| Compound | Space group | Case | observed | Functional | Remark | Result |
|---|---|---|---|---|---|---|
| orthorhombic ScCo2BSi | Fmm2 | - | - | HISS | - | average volume per atom 11.3 Å^3/atom |
| tetragonal Ca4AuZn | P4/mmm | - | - | PET-OMat-S (machine-learned potential) | - | B0 27 GPa |
| tetragonal scheelite LuNbO4 | - | - | - | PBEsol | without LO-TO splitting | highest optical phonon frequency at Γ 783 cm^-1 |
| triclinic SeS | P1 | +3% biaxial strain parallel to (010) | - | HSE06+D3 | - | computed band-gap energy 2.42 eV |
| rhombohedral NaLaIn2Br6 | R3 | - | - | PET-OMAD-S (machine-learned potential) | - | C44 7.94 GPa; isotropic Poisson ratio (VRH) 0.356; speed of sound (longitudinal, polycrystalline) 2.552 km s⁻¹; aggregate shear-wave velocity VS 1.208 km s⁻¹; θD from the mean sound velocity 123.2 K |
| A15 V3Ga | - | +1.5% biaxial strain parallel to (001) | - | r2SCAN | - | average DOS within approximately ±0.2 eV of the Fermi level 1.578 states/eV per atom; E(ε) − E(0) 1.921 meV/atom; mean in-plane normal stress in the tension-positive convention 2.470 GPa |
| Sn4S6TeSe | Pm | - | - | rVV10 | - | average DOS within approximately ±0.4 eV of the Fermi level 0.150 states/eV per atom; arithmetic mean of the Voigt and Reuss shear moduli 16.01 GPa; VRH-averaged elastic modulus E 41.36 GPa; Γ-point frequency of the computational cell's topmost phonon branch 303.2 cm^-1; mixing energy relative to Sn2S3Se and Sn2S3Te in the Pmn21 structure 0.964 meV/atom; isotropic Poisson ratio (VRH) 0.291 |
| D019 WCo3 | P63/mmc | +1.5% biaxial strain parallel to (10-10) | - | PBEsol | - | softest optical mode frequency at q = 0 (negative if unstable) 104.0 cm^-1 |
| Sc7GaN8 | Cmmm | on the lattice of Sc7InN8 | - | LDA | - | computed band-gap energy 0.21 eV |
| monoclinic HfPt4S10 | C2/m | in the unit cell of HfSn4S10 | - | WC | - | computed minimum direct band gap 1.040 eV |
| Ta3In | P4/mmm | - | - | HISS+SOC | - | average DOS within approximately ±0.2 eV of the Fermi level 0.473 states/eV per atom; mean carrier speed at the Fermi energy 4.081 10⁵ m/s; arithmetic mean of the Voigt and Reuss shear moduli 91.57 GPa; VRH-averaged elastic modulus E 234.8 GPa; C11 267.1 GPa; C12 160.7 GPa |
| Ba3Sb2O8 | R-3m | - | - | r2SCAN | - | heat of formation -2.33 eV/atom |
| orthorhombic GdScO3 | - | +3% strain along [100], no Poisson relaxation | unstrained GdScO3 (Pnma): highest zone-centre phonon = 669 cm⁻¹ (single crystal, polarized Raman scattering at room temperature) | r2SCAN | without LO-TO splitting | highest optical phonon frequency at Γ 632 cm^-1 |
| cubic AlVO4 | F-43m | - | - | HSE06 | - | computed band-gap energy 5.07 eV |
| MgScZn2 | Fm-3m | - | - | SevenNet-l3i5 (machine-learned potential) | - | heat of formation -0.32 eV/atom |
| pyrochlore Lu2V2O7 | Fd-3m | -1.2% uniaxial strain along [110] | unstrained Lu2V2O7 (Fd-3m): ordered moment = 0.95 μB (powder, for V, 5 K, SQUID saturation moment per V) | r2SCAN | - | average DOS within approximately ±0.4 eV of the Fermi level 0.217 states/eV per atom; spin polarisation of the electronic states near the Fermi level 99.97 %; maximum site-projected spin moment 0.886 μ_B; E(ε) − E(0) 1.233 meV/atom; applied uniaxial stress (σ > 0 for tension) -3.009 GPa |
| hexagonal MgMoN2 | P63/mmc | +1.6% biaxial strain parallel to (11-20) | - | PET-OMat-S (machine-learned potential) | - | softest optical mode frequency at q = 0 (negative if unstable) 106.0 cm^-1; isotropic average of the lattice thermal conductivity tensor at 300 K 40.51 W m⁻¹ K⁻¹; phonon thermal conductivity perpendicular to the c-axis at 300 K 52.31 W m⁻¹ K⁻¹; c-axis component of the lattice thermal conductivity tensor at 300 K 16.93 W m⁻¹ K⁻¹; isotropic average of the lattice thermal conductivity tensor at 300 K in the absence of isotopic disorder 47.60 W m⁻¹ K⁻¹ |
| rhombohedral La2SbSe | R-3m | in the unit cell of La2AsSe | - | PBEsol | - | average DOS within approximately ±0.2 eV of the Fermi level 0.412 states/eV per atom; mean carrier speed at the Fermi energy 5.774 10⁵ m/s; direction-averaged Drude plasma frequency 3.900 eV; ħω_p,ab 3.805 eV; intraband plasma energy for polarisation parallel to the c axis 4.085 eV; ρ × λ (directional average) 20.11 10⁻¹⁶ Ω m² |
| trigonal In4Al2PN5 | P3m1 | - | - | r2SCAN | - | computed band-gap energy 0.00 eV |
| trigonal BaTa2O6 | P-31m | - | - | MS2 | - | heat of formation -3.01 eV/atom |
| tetragonal TaP | I41md | -1.6% biaxial strain parallel to (001) | unstrained TaP (I41md): density = 11.1 g/cm³ (given as specific gravity); unstrained TaP (body-centred tetragonal, non-centrosymmetric, I41md): a = 3.32, c = 11.34 Å (single crystal, 300 K, x-ray diffraction) | r2SCAN | - | a 3.269 Å; unit cell dimension c 11.58 Å; mass density 11.38 g/cm³; mean NN distance 2.511 Å; shortest P–X distance (X in the first shell) 2.511 Å; first-shell P bond distance (max.) 2.518 Å |
| rhombohedral ordered Sc0.5In0.25Al0.25N | R-3m | - | - | r2SCAN | - | electron band mass 0.55 m₀ |
| cubic Ag3VTe4 | P-43m | -2% biaxial strain parallel to (110) | - | HSE06 | - | average volume per atom 33.5 Å^3/atom |
| cubic CrPb4 | Im-3m | - | - | GAM | not the ground state | magnetization M 0.76 μB per atom |
| rhombohedral CaY2TiO6 | R3 | - | - | r2SCAN | doubtful | electron band mass 4.41 m₀ |
| rhombohedral LaYSiSe | R3m | - | - | OFR2 | - | average volume per atom 26.4 Å^3/atom |
| monoclinic ordered MgTe0.25S0.75 | Cm | - | - | HSE06 | - | average bond length from Te to its 4 closest atoms 2.706 Å; average bond length from S to its 4 closest atoms 2.488 Å |
| rhombohedral CsI3 | R-3m | - | CsI3 (Pnma): formation enthalpy = -361.9 kJ/mol, or -0.9377 eV/atom (298.15 K, National Bureau of Standards evaluation of measurements) | PBEsol | - | heat of formation -1.04 eV/atom |
| orthorhombic AuMg3Zn2 | Amm2 | - | - | LDA | without LO-TO splitting | highest optical phonon frequency at Γ 339 cm^-1 |
| Sn7S5SeTe | R3m | on the lattice of Pb7S5SeTe | - | PBEsol | without LO-TO splitting | highest optical phonon frequency at Γ 208 cm^-1 |
| Mg2HfZn3 | P4/mmm | - | - | PET-OMAD-S (machine-learned potential) | without LO-TO splitting | highest optical phonon frequency at Γ 235 cm^-1 |
| hexagonal TaTi2AlB8 | P6/mmm | - | - | r2SCAN | - | mass density 6.224 g/cm³; mean NN distance 1.956 Å; a 3.026 Å; unit cell dimension c 13.13 Å; mean Ti-site bond distance (CN = 12) 2.389 Å |